Calculated properties

Q: What does the RPA on a reaction (on r2SCAN's orbitals) give for Sc2SbAs in P63/mmc (reaction: uptake_H2)?
A: The RPA energy released on H2 uptake is 0.02 eV per molecule.

Q: What does HSE06 give for Mo2S7 in P3?
A: The calculated Eg^dir is 2.04 eV and the calculated SOC-corrected band gap is 1.51 eV.

Q: What does r2SCAN give for W7Ge3 in P4/mmm (no spin)?
A: The volumetric mass density is 16.19 g/cc, the cohesive energy (E_coh) is 6.66 eV atom⁻¹ and the DOS(EF) is 0.309 per eV per atom.

Q: What does r2SCAN give for the (011) surface plane of Pd3VS in Cc (remark: perhaps lowered by a distortion)?
A: The surface energy σ is 0.83 J/m2.

Q: What does r2SCAN+DMFT at 600 K, paramagnetic give for NaNi4O8 in Cmcm?
A: The maximum instantaneous local moment along a single axis (DMFT) is 1.30 μ_B and the largest PM-state long-lived site magnetic moment along one axis calculated with DMFT is 0.89 μ_B.

Task: estimate the r2SCAN result for Al3Pd2La in P6/mmm.
Answer: atomic volume 18.6 Å³/atom
Experimentally, it has a volume of 18.51 Å³/atom (diffraction).

Task: estimate the r2SCAN+U result for CsKFe2VO9P in C2/m.
Answer: calculated Eg^dir 2.15 eV

Q: What does HSE06 give for LiRb3Ge2Si2 in Pnma?
A: The calculated Eg^dir is 1.87 eV and the calculated SOC-corrected band gap is 1.87 eV.

Task: estimate the r2SCANh result for thiogallate-type Al2CdS4.
Answer: atomic volume 22.7 Å³/atom
Experimentally, it has a volume of 22.82 Å³/atom (diffraction).

Q: What does r2SCAN give for Nb4FeTe4 in P4/mcc?
A: The volumetric mass density is 5.55 g/cc, the energy relative to competing phases is -29 meV/atom, the cohesive energy (E_coh) is 4.87 eV atom⁻¹ and the DOS(EF) is 0.44 per eV per atom.

Q: What does r2SCAN give for D022 Ni3Cr?
A: The magnetic moment is 0.10 μB/atom.

Q: What does r2SCAN give for the (110) surface plane of SnIn2Te in Pmma?
A: The surface energy σ is 0.34 J/m2.

Task: estimate the r2SCAN result for the (110) surface plane of L21 GaTiFe2.
Answer: surface energy σ 1.79 J/m2

Task: estimate the r2SCAN result for BaCO3 in P-6c2.
Answer: volumetric mass density 3.56 g/cc, energy relative to competing phases 158 meV/atom and cohesive energy (E_coh) 5.93 eV atom⁻¹
Experimentally, BaCO3 (witherite, Pnma) has a density of 4.2865 g/cm³.

Q: What does r2SCAN give for the (001) surface of Fe5AlB2 in I4/mcm?
A: The workfunction is 4.14 eV.

Task: estimate the r2SCAN result for Cr8B in P-4m2.
Answer: calculated bandgap energy 0.00 eV

Task: estimate the the learned potential PET-MAD, at its own relaxed structure and not DFT's result for Ta6Zr2O19 in P-3c1.
Answer: volume V after geometry optimisation with a machine-learned force field 12.20 Å³/atom, MLFF-predicted E_form after MLFF relaxation -3.222 eV atom⁻¹ and machine-learned force field energy above the hull of competing phases at MLFF-optimised geometries 17 meV/atom

Task: estimate the r2SCAN+rVV10 result for NiMnTiHfSi2 in P21/m.
Answer: shear modulus μ 107 GPa and E 263 GPa

Q: What does r2SCAN+U give for Ga3MnO6 in P1?
A: The calculated Eg^dir is 1.89 eV.

Q: What does anisotropic Eliashberg theory in PBEsol give for CdFe3Ba2As4 in P4/nmm?
A: The anisotropic Eliashberg Tc is 0.0 K.

Task: estimate the r2SCAN result for Zr2Zn2In in Cmmm (no spin).
Answer: formation energy -0.41 eV atom⁻¹

Q: What does DD-r2SCANH give for MgSiO3 in P63/mmc?
A: The calculated bandgap energy is 6.84 eV.
Experiment gives MgSiO3 (enstatite, Pbca) a band gap of 8.8 eV (300 K, normal-incidence specular reflectance).

Q: What does r2SCAN give for Zn2HfMg in I4/mmm?
A: The calculated bandgap energy is 0.00 eV.

Q: What does r2SCAN give for FeHf4C3 in P63/mmc?
A: The volumetric mass density is 12.04 g/cc, the energy relative to competing phases is 174 meV/atom, the cohesive energy (E_coh) is 7.34 eV atom⁻¹ and the DOS(EF) is 0.34 per eV per atom.